DFT results

calcium scandium germanate (Ca3Sc2Ge3O12) (#230)
functional: HSE
theoretical smallest direct gap: 5.54 eV

Na2Sm3O(BO3)3 (#8)
functional: HSE
remark: 4f levels left out
theoretical smallest direct gap: 4.99 eV

sodium magnesium phosphate (NaMgPO4) (#82)
functional: HSE
theoretical smallest direct gap: 6.75 eV

YAs2O4Cl (#13)
functional: HSE
theoretical smallest direct gap: 4.42 eV

LiCuS (#63)
functional: HSE
theoretical smallest direct gap: 2.87 eV

RbInBr2 (#129)
functional: HSE
theoretical smallest direct gap: 2.59 eV

CsLiThSe3 (Cmcm)
functional: HSE
theoretical smallest direct gap: 3.20 eV

WMoTe4 (P-6m2)
functional: HSE06+D3
theoretical smallest direct gap: 1.33 eV
theoretical band gap including spin-orbit coupling: 0.72 eV
crystallographic density D_x: 9.52 g cm⁻³
decomposition energy (negative if stable): 2 meV/atom

silver(I) bromide (AgBr) (#63)
functional: HSE
theoretical smallest direct gap: 2.21 eV
measured: AgBr (phase not stated): smallest direct gap = 4.44 eV (4.2 K, exciton peak plus binding energy, optical absorption)

Rb2LiLaF6 (#225)
functional: HSE
theoretical smallest direct gap: 8.85 eV

AgCu2NbSe4 (#111)
functional: HSE
theoretical smallest direct gap: 2.70 eV

Rb2PdTe2 (Immm)
functional: HSE
theoretical smallest direct gap: 2.05 eV

SbTeI (C2/m)
functional: r2SCAN+D4
theoretical smallest direct gap: 1.39 eV

Li2CdSe2 (#160)
functional: HSE
theoretical smallest direct gap: 2.47 eV

TaI3F6 (P1)
functional: HSE
theoretical smallest direct gap: 2.34 eV

Cs4NaBi2 (#166)
functional: HSE
theoretical smallest direct gap: 0.29 eV

Si4OCl4 (#38)
functional: HSE
theoretical smallest direct gap: 2.03 eV

Sc2SnSe4 (Pnma)
functional: HSE
theoretical smallest direct gap: 1.75 eV

LiBiS2 (#166)
functional: HSE
theoretical smallest direct gap: 1.99 eV

cubic indium germanate
functional: HSE
theoretical smallest direct gap: 3.18 eV
crystallographic density D_x: 7.05 g cm⁻³
decomposition energy (negative if stable): 30 meV/atom
measured: In2Ge2O7 (C2/m): band gap = 4.43 eV

RbAlTe2 (I-42d)
functional: HSE
theoretical smallest direct gap: 2.92 eV

AgLuTe2 (#156)
functional: HSE
theoretical smallest direct gap: 2.46 eV

WSb2O6 (P21)
functional: HSE
theoretical smallest direct gap: 2.73 eV
measured: WSb2O6 (P-1): band gap = 2.38 eV (nanostructure, UV-vis absorption edge of a suspension)

LuMg2SbO6 (#146)
functional: HSE
theoretical smallest direct gap: 5.50 eV
theoretical band gap including spin-orbit coupling: 5.31 eV
crystallographic density D_x: 6.39 g cm⁻³
decomposition energy (negative if stable): 12 meV/atom